First-principles data

Within GGA-PBEsol, ordered PtS$_{0.75}$Se$_{0.75}$Te$_{0.5}$ (space group Pm, No. 6) is found to have a unit-cell edge length a of 5.064 Å, a lattice constant b of 3.749 Å, a lattice constant c of 12.97 Å, a D$_{calc}$ of 9.230 g/cm^3, a mean NN distance of 2.468 Å and a cell angle beta (conventional cell) of 90.55 °.
Within optB88-vdW, the Mo(110) surface (space group Im-3m, No. 229) (6.6 Å thin film) (remark: doubtful: it includes the strain energy of another functional's geometry) is found to have a surface formation energy of 3.08 J m-2. As measured, Mo (Im-3m) has a mean surface energy of 1.96 J/m² (solid at melting point).
Within r²SCAN, the ordered In$_{0.6}$Al$_{0.4}$P$_{0.4}$As$_{0.6}$(11-20) surface (space group R3m, No. 160) (6.2 Å thin film) is found to have a conduction band minimum below the vacuum level of 4.62 eV.
Within r²SCAN, Na$_2$SeO$_4$ (space group Fddd, No. 70) is found to have a V/N of 13.7 Å^3/atom. Experimentally, it has a volume of 13.94 Å³/atom (diffraction).
Within LDA, a neutral Se vacancy in In2SeS (space group R3m) (28-atom cell) is found to have a computed widest gap in the density of states around E$_F$ of 0.750 eV and a computed E$_{LUMO}$ − E$_{HOMO}$ of 0.750 eV.
AlGa$_2$PAs$_2$ (space group P1, No. 1) was studied in GGA-PBE, where its enthalpy of mixing ΔH$_{mix}$ from the P3m1 end members Ga$_3$PAs$_2$ and Al$_3$PAs$_2$ equals 2.093 meV atom⁻¹.
NbSnS$_4$ (space group P2/m, No. 10) was studied in PBE+D3(BJ), where its V/N equals 21.0 Å^3/atom.
Within GGA-PBEsol, hexagonal HfB$_2$ is found to have an E$_{form}$ of -1.09 eV per atom. Experimentally, HfB2 (P6/mmm) has a formation enthalpy of -80 kcal/mol (298 K).
Neutral platinum on the gold site (Pt$_{Au}$) (next to 4 Au and 8 Pt) in Pt$_5$Au$_3$ (space group I4/mmm, No. 139) (supercell of 32 atoms, under gold-rich conditions) was studied in GGA-PBE, where its E$_f$ equals -0.12 eV.
the ordered Zr$_{0.5}$Ti$_{0.5}$O$_2$(100) surface (space group I-4m2, No. 119) (7.7 Å thin film) was studied in GGA-PBE, where its valence band maximum below the vacuum level equals 6.71 eV.
Within LAK, ordered Ga$_{0.6}$Al$_{0.4}$As (space group P1, No. 1) is found to have a computed widest gap in the density of states around E$_F$ of 1.655 eV and a computed E$_{LUMO}$ − E$_{HOMO}$ of 1.655 eV. When Ga0.6Al0.4As (alloy, F-43m) is measured, the band gap is 1.92 eV (film, 296 K, band-edge photoluminescence peak energy, composition by AES).
the CaCuAlSb$_2$(11-20) surface (space group P3m1, No. 156) (6.6 Å thin film) was studied in GGA-PBEsol, where its conduction band minimum below the vacuum level equals 3.93 eV.
A freestanding sheet of HfSn$_2$Te$_4$SSe was studied in GGA-PBE, where its density of states within about 0.4 eV of the Fermi energy equals 0.291 states/eV per atom.
MnSe (space group P6$_3$/mmc, No. 194) was studied in GGA-PBEsol (remark: not the ground state), where its unit-cell edge length a equals 3.771 Å, its lattice constant c equals 5.704 Å, its D$_{calc}$ equals 6.332 g/cm^3, its mean NN distance equals 2.602 Å and its shortest interatomic distance equals 2.602 Å. When it is measured, a = 3.87, c = 6.3 Å (NiAs type, powder, 4.2 K, neutron diffraction). When MnSe (Fm-3m) is measured, the density is 5.45 g/cm³.
the SiC(100) surface (space group C2/m, No. 12) (14.9 Å thin film) was studied in HSE06, where its valence band maximum below the vacuum level equals 4.57 eV. Measurements on SiC (phase not stated) find an ionisation energy of 6.5 eV (approximate value).
A thin (111)-oriented layer of Mg$_3$Sc (≈8-Å-thick layer) was studied in r²SCAN, where its density of states within about 0.2 eV of the Fermi energy equals 0.840 states/eV per atom.